- ordered W₀.₅Mo₀.₅S₁.₅Se₀.₅ (#156), -1.6% biaxial strain in the (0001) plane: GFN1-xTB (tight binding) (remark: doubtful: it relaxed to a cell whose proportions differ from the given one's by over 8%) strain energy 5.994 meV per atom, average of the two in-plane principal stresses (tension taken as positive) -3.467 GPa
- FeMnNi₃Pd₃ (#47): PBEsol mean atomic volume 13 Å3/atom
- zinc gallate (#227), on the lattice of ZnAl2O4: PBEsol mean distance to the closest neighbouring atom 1.911 Å, mean bond length between the Ga site and its 6 nearest neighbours 1.944 Å
- Cu₂FeSiTe₄ (#42), +1.6% biaxial strain in the (001) plane, other dimensions held: SevenNet-0 (machine-learned potential) strain energy 4.647 meV per atom, average of the two in-plane principal stresses (tension taken as positive) 1.722 GPa
- NbO₈TiV₂ (#35): PBE (remark: doubtful: it includes the strain energy of another functional's geometry) enthalpy of formation -2.7 eV per atom
- geikielite (magnesium titanate): GLLB-SC (remark: doubtful) directionally averaged hole effective mass (harmonic mean) 3.135 m₀
- CdNiS₂ (#227): r2SCAN enthalpy of formation -0.4 eV per atom
- YScAlN3 (P3m1): r2SCAN+D3(BJ) (remark: without LO-TO splitting) top zone-centre optical mode 689 cm-1
- ordered ScIn₀.₅Ga₀.₅O₃ (#146): PBEsol lowest zone-centre optic mode frequency (negative when imaginary) 161.3 cm-1, average ε_∞ 4.727, zero-frequency electronic refractive index (directional average) 2.174, birefringence (n_e − n_o) -0.074
- tausonite (strontium titanate): r2SCAN+rVV10 (remark: without LO-TO splitting) top zone-centre optical mode 554 cm-1 [experiment: highest zone-centre phonon 546 cm⁻¹ (cubic perovskite, earlier experimental reports)]
- Hf₃O₈Si (#10), at 3 GPa: mBJ average electron effective mass 0.71 m₀
- Al₃Cu (#65): WC enthalpy of formation 0.0 eV per atom
- BGa₂P₃ (#44), at 10 GPa: GLLB-SC average electron effective mass 0.33 m₀
- cuprite cuprous oxide: MACE-MPA-0 (machine-learned potential) isotropic aggregate V_P 4.589 km s⁻¹, v_t (polycrystal) 1.196 km s⁻¹, Debye temperature from elastic wave velocities 172.1 K [experiment: longitudinal speed of sound 4.5 km/s (single crystal), Debye temperature 187.8 K (cubic, single crystal, 293 K, from elastic constants, from Hill average of single-crystal elastic constants, ultrasonic pulse)]
- MoN₂Ti (#187): PET-OMAD-S (machine-learned potential) mean atomic volume 10 Å3/atom
- MoRu (#187), at 5 GPa: r2SCAN mean atomic volume 14 Å3/atom
- InSn₅ (#22): PBE length of lattice vector a 3.227 Å, b 8.359 Å, unit-cell parameter c 25.22 Å, density 6.917 g/cc, mean distance to the closest neighbouring atom 3.062 Å, minimum first-shell distance around In 3.080 Å
- HfMgO₆SiZn (#146): GW (G0W0 from PBE) calculated E_g 5.8 eV
- ordered InTe₀.₅Se₀.₂₅S₀.₂₅, sheet: r2SCAN (remark: doubtful) E_vac − E_CBM 4.3 eV
- Cu8S7Se (P3m1): LDA density 5.039 g/cc, mean distance to the closest neighbouring atom 2.202 Å, length of lattice vector a 3.587 Å, unit-cell parameter c 24.00 Å, mean bond length between the Cu site and its 4 nearest neighbours 2.216 Å
- CrN₄Ta₃ (#12), at 10 GPa: HSE06 calculated E_g 0.0 eV
- gallium phosphide (#166): HSE06@PBE calculated E_g 1.4 eV [experiment: GaP (F-43m): band gap 2.26 eV (300 K)]
- CoSO4 (Cmcm): HSE06 magnetization M 0.5 Bohr magnetons per atom
- Co₃Ge₃PtSi (#6): PBEsol (remark: doubtful: it includes the strain energy of another functional's geometry) enthalpy of formation -0.4 eV per atom